First-principles data

| Formula | Space group | System | Functional | Result | expt. |
|---|---|---|---|---|---|
| β-gallium nitride | - | - | PBE | polycrystalline longitudinal sound velocity 7.224 km s⁻¹; polycrystalline transverse sound velocity 4.163 km s⁻¹; Debye temperature (elastic) 605.1 K | GaN (P63mc): longitudinal speed of sound = 7.799 km/s (single crystal, average of measured single-crystal elastic constants), transverse speed of sound = 4.444 km/s (single crystal, average of measured single-crystal elastic constants); GaN (wurtzite, P63mc): Debye temperature = 600 K |
| L10 GaMn | P4/mmm, #123 | neutral Ga antisite on the Mn site, 32-atom supercell | PBEsol | average outward breathing displacement of the defect's nearest neighbours 0.019 Å; maximum change in position of a host atom 0.105 Å | - |